## Mn₃AuZn₄ (space group Cmmm)
SevenNet-l3i5 (machine-learned potential) results
V/N: 14.6 Å^3/atom

## Ca₂SrTi₃O₉ (space group Amm2)
PBEsol results
calculated minimum vertical band gap: 2.297 eV

## Sc₂InBN₄ (space group P3m1)
PBE results
remark: without LO-TO splitting
maximum zone-center phonon frequency (no LO-TO splitting): 1195 cm-1

## hcp iridium
SevenNet-l3i5 (machine-learned potential) results
V/N: 14.5 Å^3/atom
lab value: Ir (Fm-3m): volume = 14.15 Å³/atom (diffraction)

## scandium tantalate (space group C2/c)
r2SCAN results
formation energy per atom: -3.43 eV/atom

## Zn₂SSe (space group R3m), +1.2% [0001] uniaxial strain
PBEsol results
minimum optical phonon frequency ω_min at the Γ point (imaginary modes negative): 61.05 cm-1
average ε∞: 6.736
n∞ (orientational average): 2.595

## Al₄PAs₂Sb (space group Pm), -2.25% (010) biaxial strain
PBEsol results
distance from P to its farthest first-shell neighbor: 2.397 Å
strain along the (010) plane normal: 1.751 %

## W₂Zr₂SeTe₇ (space group Pm), keeping the W₂Mo₂SeTe₇ lattice
rev-vdW-DF2 results
calculated band gap: 0.00 eV

## indium oxide (space group Pbcn)
r2SCAN results
calculated band gap: 1.58 eV
lab value: In2O3 (bixbyite): optical gap = 3.7 eV (onset of strong direct absorption, not the fundamental gap, optical absorption)

## titanium orthosilicate (space group P2/c), pressurized to 8 GPa
rVV10 results
calculated minimum vertical band gap: 2.749 eV

## CsRbGe₂Cl₆ (space group Pm), +0.8% [100] uniaxial strain
SevenNet-0 (machine-learned potential) results
ΔE vs. the undeformed cell: 0.076 meV/atom
stress along the uniaxial loading direction (positive for tension): 0.085 GPa

## CaSrZr2O6 (space group P4/mmm)
PBEsol results
remark: doubtful
directionally averaged hole effective mass (harmonic mean): 1.250 m_e

## Ta₃NbO₁₀ (space group Pm)
PBE results
conduction-band effective mass: 0.60 m_e

## Nb₃AsP₂ (space group C2), +1.6% (001) biaxial strain
PBEsol results
ΔE vs. the undeformed cell: 10.48 meV/atom
mean in-plane stress σ∥ (positive = tensile): 6.586 GPa

## Nb3ZrN4 (space group Pm-3m)
r2SCAN results
calculated band gap: 0.00 eV

## Cd₄ZnTe₅ (space group Imm2), -2% (001) biaxial strain
HSE06@PBE results
calculated minimum vertical band gap: 1.419 eV
lab value: Cd0.8Zn0.2Te (alloy, F-43m): optical gap = 1.57 eV (300 K, transmission cut-on energy, optical transmission)